First-principles data

wurtzite ZnSe [P63mc], +3% biaxial strain in the (0001) plane by Stillinger-Weber (force field) => mean atomic volume 23.6 Å³ per atom [experiment: unstrained ZnSe (P63mc): volume 22.39 Å³/atom (diffraction)]
V₅CN₄ [R-3m], at 6 GPa by PET-MAD-S 1.6 (machine-learned potential) => mean atomic volume 8.5 Å³ per atom
PtAu [R-3m] by EAM (force field) => polycrystalline shear modulus in the Voigt-Reuss-Hill approximation 45.51 GPa, E_Hill 125.7 GPa, C11 239.7 GPa, C12 130.4 GPa, C13 138.3 GPa, C33 295.5 GPa
GaAlNP [P3m1] by SevenNet-l3i5 (machine-learned potential) => softest optical mode frequency at q = 0 (negative if unstable) 70.91 1/cm
zinc blende SiGe [F-43m] by GW (G₀W₀@PBE) => theoretical minimum direct band gap 2.568 eV
WMoN [R3m], at 3 GPa by PBEsol => electronic DOS in a window of about ±0.2 eV centered on the Fermi energy 0.544 states/eV per atom, mean Fermi velocity ⟨vF⟩ 4.084 10⁵ m/s
Zr₃Al₃C₅ [P6₃/mmc], -4.5% biaxial strain parallel to (10-10), zero out-of-plane strain by PBEsol => electronic DOS in a window of about ±0.4 eV centered on the Fermi energy 0.094 states/eV per atom, elastic strain energy 86.09 meV per atom, average in-plane stress (tensile positive) -27.72 GPa
PtNiGe [Pm], (010) biaxial strain, ε = +1.6% by PBE => longest Ge bond length in the first coordination shell 2.917 Å, relative change in the (010) interplanar spacing -2.921 %
B1 InN by PBE (remark: without LO-TO splitting) => ω_max(Γ) 253 1/cm [experiment: InN (F-43m): highest zone-centre phonon 457 cm⁻¹ (film, Raman scattering)]
IrSi [P2₁3] by PET-MAD-S 1.6 (machine-learned potential) => mean atomic volume 13.3 Å³ per atom [experiment: IrSi (Pnma): volume 13.99 Å³/atom (diffraction)]
Na₃SbO₄ [I-43m] by HSE06@PBE => theoretical band-gap energy 3.97 eV
Sc2AlN3 [P-3m1], -0.8% uniaxial strain along [0001] by PBEsol => mean atomic volume 10.2 Å³ per atom
GeSi3C [R3m], +2.4% biaxial strain in the (0001) plane by rev-vdW-DF2 => mean atomic volume 17.7 Å³ per atom
CoNiGeSi [Pm], +2% strain along [001], no Poisson relaxation by PBEsol => nearest-neighbor distance averaged over all atoms 2.295 Å, minimum distance from Ge to its nearest neighbors 2.300 Å, longest Ge bond length in the first coordination shell 2.641 Å
Al2NP [R3m], +2% biaxial strain in the (0001) plane by LDA => mean atomic volume 15.1 Å³ per atom
Sc2F3Cl3 [P-6m2] by PBEsol => electron effective mass 1.52 m_0
HfSi₂N₄ [Imma] by PBE0@PBE => theoretical band-gap energy 2.58 eV
HfSn₃O₈ [Cmmm], at 1.5 GPa by PBEsol => electron effective mass 0.20 m_0
Nb6InSn [Pm-3] by PBE => electronic DOS in a window of about ±0.2 eV centered on the Fermi energy 1.464 states/eV per atom
SnGe₂Si₃N₈ [Pm] by optB88-vdW => reciprocal of the direction-averaged inverse hole effective mass 1.429 m_0
Al₃P₂As [P3m1] by MACE-MPA-0 (machine-learned potential) => mean atomic volume 21.5 Å³ per atom
CrTaO₄ [I4₁md], (001) biaxial strain, ε = +1% by PBE => net spin moment 0.50 μB/atom
Al₂AsP [P-4m2] by PBE+D3(BJ) => softest optical mode frequency at q = 0 (negative if unstable) 114.7 1/cm, mean high-frequency relative permittivity 8.690
Hf5NbN6 [C2/m] by PBEsol => unit-cell parameter a 9.998 Å, cell parameter along the b axis 4.474 Å, c-axis length 6.332 Å, mass density 13.22 g/cc, nearest-neighbor distance averaged over all atoms 2.216 Å, conventional unit cell angle β 108.5 deg